Simulation summary

Bi3InO6 (R-3, #148) was studied in r2SCAN, where its ΔEf equals -1.4 eV per atom.
ilmenite-type CaSnO3 was studied in r2SCAN, where its ΔEf equals -2.5 eV per atom.
Within r2SCAN, Mg5CdS6 (P31m) is found to have a ΔEf of -1.5 eV per atom.
In experiments on BiCu3S3 (P212121), the formation enthalpy is -210 kJ/mol, or -0.311 eV per atom (at 298 K, by electromotive force measurements). Within r2SCAN, wittichenite (BiCu3S3) is found to have a ΔEf of -0.3 eV per atom.
Ba2ZnSe3 (Pnma, #62) was studied in r2SCAN+rVV10, where its ΔEf equals -1.9 eV per atom.
NdFe2Al (Pmma, #51) was studied in r2SCAN+rVV10, where its ΔEf equals -0.2 eV per atom.
Within HSE06+D3, ScSbSe3 (Pnma, #62) is found to have a ΔEf of -1.1 eV per atom.
PuIn3 (Pm-3m, #221) was studied in r2SCAN, where its ΔEf equals -0.4 eV per atom.
Within r2SCAN, SrSiTeO6 (P312) is found to have a ΔEf of -2.3 eV per atom.
Within r2SCAN+U, BaCoF6 (R-3m) is found to have a ΔEf of -2.8 eV per atom.
Within r2SCAN, OsAs12O20 (I23, #197) is found to have a ΔEf of -1.0 eV per atom.
Within r2SCAN+rVV10, Nb2CuSi2 (C2/m, #12) is found to have a ΔEf of -0.5 eV per atom.
Ni15RhGe4 (P4/mmm, #123) was studied in r2SCAN, where its ΔEf equals -0.2 eV per atom.
Within r2SCAN+rVV10, PrRu2Ge2 (I4/mmm, #139) is found to have a ΔEf of -0.7 eV per atom.
Ce6WO12 (R-3, #148) was studied in r2SCAN, where its ΔEf equals -3.5 eV per atom.
Within HSEsol, AgCuInGaTe4 (I-4, #82) is found to have a ΔEf of -0.4 eV per atom.
Within r2SCANh, W2As2O9 (Cmce) is found to have a ΔEf of -1.9 eV per atom.
Within r2SCAN, Sr2Au3In4 (P-62m, #189) is found to have a ΔEf of -0.6 eV per atom.
Within HSE06, Sc3GaO6 (Ia-3, #206) is found to have a ΔEf of -3.2 eV per atom.
Within r2SCAN+rVV10, In3AsSe2 (I4/mmm) is found to have a ΔEf of -0.5 eV per atom.
Within r2SCAN, Ba2NiReO6 (Fm-3m) is found to have a ΔEf of -2.3 eV per atom.
Ca3Nb6O11 (P-3m1, #164) was studied in r2SCAN+rVV10, where its ΔEf equals -2.8 eV per atom.
NbMn2Ni9 (P4/mmm) was studied in r2SCAN, where its ΔEf equals -0.2 eV per atom.
GaZr3N2 (P63/mmc, #194) was studied in r2SCAN, where its ΔEf equals -1.5 eV per atom.